| Crystal | Symmetry | Functional | Calculated direct gap E_g^dir [eV] | experiment |
|---|---|---|---|---|
| K2Ce(PO4)2 | I41/amd | optB86b-vdW | 1.50 | K2Ce(PO4)2 (P21/c): band gap = 2.46 eV (optical absorption) |
| Al2 Mn3 O12 Si3 | Ia-3d | r2SCANh | 5.07 | - |
| thorium(IV) nitride (Th3N4) | R-3m | r2SCAN+D4 | 2.20 | - |
| LiCuVO4 | Imma | PBE+D3 | 0.53 | optical gap = 2.15 eV (single crystal, along b, ellipsometry on cooling) |